- Cu2ZnSiS4 [Pmn21], +0.75% biaxial strain in the (001) plane: r2SCAN static ε$_r$ 9
- Ba$_2$LiAuAs$_2$ [P-6m2]: r2SCAN mean atomic volume 27 Å³/atom
- AlIn$_3$S$_2$Se$_4$ [P1]: PBEsol (remark: doubtful) static ε$_r$ 12
- CdZn$_3$Se$_4$ [P-43m], same cell size and shape as MgZn$_3$Se$_4$: DD-r2SCANH computed energy gap 2.4 eV [experiment: CdZn3Se4 (alloy, F-43m): band gap = 2.46 eV (film, 15 K, photoluminescence)]
- Zr3TiSe8 [Cm]: HSE06 formation energy -1.4 eV per atom
- Ti$_3$Te$_4$ [R-3m]: r2SCAN magnetic moment per atom 0.6 μB/atom
- Na2Pb2S3 [C2/m], +1.5% uniaxial strain along [001], other dimensions held: HSE12 computed energy gap 2.2 eV
- Ge$_4$S$_2$SeTe [Cm]: optB86b-vdW computed energy gap 0.3 eV
- Ca$_2$AuO$_2$Br [R-3m], -1.5% biaxial strain parallel to (0001): r2SCAN static ε$_r$ 8
- Ca3PCl3 [Cmmm]: BEEF-vdW computed energy gap 2.0 eV
- K3La3S3Te2Se [Cm]: r2SCAN mean atomic volume 33 Å³/atom
- MnNi2CuN [P4/mmm]: r2SCAN (remark: not the ground state) lowest optical phonon frequency at Γ (imaginary shown as negative) 133.8 cm^-1
- cubic cadmium(II) telluride, strained +2.25% in shear between [110] and [001]: r2SCAN nearest-neighbor distance averaged over all atoms 2.834 Å, minimum first-shell distance around Te 2.834 Å, longest Te bond length in the first coordination shell 2.846 Å
- Na2MgSiTe4 [I-42m]: r2SCAN hole eff. mass (directional harmonic avg.) 0.683 mₑ
- Cu$_3$VS$_3$Te [R3m]: HSE06 computed energy gap 1.7 eV
- HfSn$_3$O$_8$ [C2/m]: PBEsol incompressibility 200 GPa